Sr2Si5N8 (space group Cc) by r²SCAN → volume 12.5 Å³/atom
Cu8Al (space group P-31m) by r²SCAN → formation energy -0.04 eV/atom
Li2Si4O9 (space group Ccc2), (010) surface by band alignment in G0W0 (on r2SCAN's bands) → ionisation energy by G0W0 at the most stable face 9.27 eV, electron affinity by G0W0 at the most stable face 0.04 eV
MgTa2N3 (space group P63/mcm) by r²SCAN → energy of the cheapest swap of two unlike atoms 0.91 eV
BaSr2GeO5 (space group I4/mcm), (101) surface by r²SCAN → surface energy 0.93 J/m2
half-Heusler HfIrSb (space group F-43m) by HSE06 → complexity factor of the holes in HSE06 2.3, hole mass in HSE06, in the lightest direction 0.54 mₑ, hole mass in HSE06, in the heaviest direction 0.54 mₑ, least vertical distance from the holes' band to the next, near its edge, in HSE06 0.00 eV, assured complexity factor of the holes in HSE06 2.3, assured density-of-states mass of the holes in HSE06 0.94 mₑ
SrZr3N4 (space group R-3m) by r²SCAN → shear modulus 141 GPa, Young's modulus 344 GPa
Li10Lu10O19 (space group P21/m) by r²SCAN → density 7.51 g/cm³, energy above competing phases 25 meV/atom, cohesive energy 5.98 eV/atom
Gd3Ga5O12 (space group Ia-3d), (100) surface by r²SCAN (remark: may be polar) → surface energy 1.91 J/m2
CdZnSn2O6 (space group R-3) by r²SCAN → bulk modulus 158 GPa
LuRhO3 (space group Pca21) by r²SCAN → magnetic moment 0.00 μB/atom
Zn2V2O7 (space group P-1), NSP calculation by r2SCANh → volume 12.8 Å³/atom [expt.: Zn2V2O7 (C2/m): volume 12.71 Å³/atom (diffraction)]
YFe3 (space group R-3m) by r²SCAN → density 6.76 g/cm³, energy above competing phases 29 meV/atom, cohesive energy 4.52 eV/atom, states at Fermi level 0.59 per eV per atom
Ca5Al6O14 (space group Cmc21) by r²SCAN → magnetic moment 0.00 μB/atom
Ba10CuB5N12 (space group I-42m) by r2SCAN+rVV10, harmonic → lowest optical phonon at Γ (negative if imaginary) by r2SCAN -7 cm⁻¹, highest phonon at Γ without the LO shift by r2SCAN 1710 cm⁻¹, top of the phonon spectrum by r2SCAN 1715 cm⁻¹
Sr3Mg2As2Te2 (space group R-3m) by r2SCAN+rVV10 → formation energy -1.53 eV/atom
double perovskite Ba2MgMoO6, neutral O vacancy defect (Vac_O) by r2SCAN with the RPA's correction → energy of a vacancy of O with the RPA's correction 4.97 eV
In3Se4S (space group Cm) by r2SCAN+rVV10 → volume 27.0 Å³/atom
LaReO4F2 (space group P21/c) by r2SCAN+rVV10 → formation energy -2.93 eV/atom
Ba3CaAl8 (space group Pmma) by r²SCAN → shear modulus 34 GPa, Young's modulus 80 GPa
LiAlC (space group Fddd), NSP calculation by r²SCAN → formation energy -0.19 eV/atom
NbNi8(411) surface (space group I4/mmm) by r²SCAN → work function 4.64 eV
Ni16CdGe15 (space group Pm) by r²SCAN → magnetic moment 0.00 μB/atom
NaCaMgZrCo3Si3 (space group P4mm) by r2SCAN+rVV10 → formation energy -0.51 eV/atom